alpha-TeO2 (No. 92) was studied in HSE06 hybrid DFT, where its Nv*K* (electrons, HSE06) equals 3.5, its me* (HSE06, lightest direction) equals 1.45 m0, its me* (HSE06, heaviest direction) equals 1.74 m0, its minimum vertical separation between the two lowest conduction bands near the CBM (HSE06) equals 0.42 eV, its assured electron complexity factor (HSE06) equals 3.5 and its assured electron density-of-states effective mass (HSE06) equals 3.51 m0.

Within r²SCAN+rVV10, InAsO4 (P21/c) is found to have a V/N of 12 Å³ per atom.

Within r2SCAN meta-GGA, ScHfAl (No. 65) (non-spin-polarized) is found to have an enthalpy of formation of -0.3 eV per atom.

Within r2SCAN meta-GGA, Co3Rh2Pd4 (I4/mmm) is found to have a largest atomic magnetic moment of 2.30 μB, a magnetic polarization J of 0.91 T, a modulus of the electron spin polarization P(EF) of 55 % and a FM stabilisation energy against the most favourable competing order of 10 meV per magnetic atom.

Rb2PdPt (No. 11) was studied in a learned potential, on a structure that the potential relaxed and DFT didn't, where its volume after relaxation with a machine-learning interatomic potential instead of DFT equals 32.65 Å³ per atom, its ΔEf with both energy and relaxation from an ML potential instead of DFT equals 0.203 eV per atom and its ΔE_MLIP vs. competing phases (MLIP-relaxed, not DFT-relaxed) equals 238 meV atom⁻¹.

Within r2SCAN meta-GGA, the Zn4O3S(102) surface (No. 121) is found to have a surface energy of 0.8 J/m².

Within r2SCAN meta-GGA, CdZn2F6 (No. 136) is found to have an enthalpy of formation of -2.5 eV per atom.

Within r²SCAN+rVV10, AlB2-type MnB2 (No. 191) (face: (0 0 1)) is found to have a weighted surface energy γ̄ (Wulff shape) of 2.08 J/m², a Wulff shape flatness of 1.15, a degree of elongation of the equilibrium particle shape of 1, an equilibrium crystal shape (ECS) sphericity Ψ of 0.90, an energy of formation for a particle 5 nanometres in size of -0.218 eV per atom and a {0001} Wulff area fraction of 3 %.

AgTeO3 (No. 148) was studied in r2SCAN meta-GGA, where its electronic dielectric permittivity εel (r2SCAN meta-GGA) equals 7.59.

Within r2SCAN meta-GGA, SiO2 (No. 217) is found to have a computed lowest direct bandgap of 6.66 eV. When SiO2 (P42/mnm) is measured, the optical gap is 8.75 eV (single crystal, 290 K, optical absorption threshold).

SnGeTeS (No. 186) was studied in r2SCAN meta-GGA, where its density ρ equals 5.11 g/cc, its energy above the convex hull of competing phases equals 48 meV atom⁻¹ and its E_coh equals 3.31 eV per atom.

Within r2SCAN meta-GGA, the La2ON(111) surface (No. 123) is found to have a surface energy of 1.1 J/m².

PbSm2ZrO7 (P-4m2) was studied in r2SCAN meta-GGA (remark: 4f moments left out), where its magnetic moment per atom equals 0.0 μB/atom.

GaHfTaN4 (Imma) was studied in HSE06 hybrid DFT, where its computed lowest direct bandgap equals 0.61 eV.

The (121) surface of MgCd4Se5 (I-4) was studied in r²SCAN+rVV10, where its surface energy equals 0.7 J/m².

Within r²SCAN+rVV10, NaMg2InTe4 (No. 31) is found to have a shear modulus of 9 GPa and a Young modulus of 24 GPa.